Calculated properties

Formula  Space group  Theory  Formation energy [eV per atom]  expt.
KCu4Te4  R-3m  r2SCAN  -0.3  -
tetragonal Ta5AlGe2 (tantalum aluminum germanide)  I4/mcm  PBE  -0.3  -
Na4VO4  P-1  r2SCAN  -2.1  -
monoclinic Sr3Os2Tc2O12 (strontium osmium technetium oxide)  Cm  r2SCAN  -2.0  -
rhombohedral NaNdS2 (sodium neodymium sulfide)  R-3m  r2SCAN+rVV10  -2.1  -
rhombohedral K4H2Se  R-3m  r2SCAN+rVV10  -0.7  -
hexagonal Sm-Zn-Bi compound Sm5ZnBi3  P63/mcm  r2SCAN  -0.9  -
cubic Fe5O8 (iron oxide)  F-43m  r2SCAN+U  -1.5  -
double perovskite NbLuSr2O6  -  HSE06  -3.2  -
orthorhombic Na4LiCoS4 (sodium lithium cobalt sulfide)  I222  r2SCAN  -1.1  -
rhombohedral AlCr3O6 (aluminum chromium oxide)  R3  PBE  -2.2  -
BaSrB2O5  P-1  r2SCAN  -3.0  -
KTl2MoF6  Fm-3m  PBE  -2.2  -
monoclinic LiMnO2 (lithium manganese oxide)  Cm  r2SCAN+U+rVV10  -2.1  LiMnO2 (Pmmn): formation enthalpy -2.175 eV/atom (powder, 300 K)
cubic Mn-Co-Al compound MnCo4Al3  Im-3m  r2SCAN  -0.4  -
monoclinic LuAlO3 (lutetium aluminum oxide)  C2/c  PBE  -3.2  -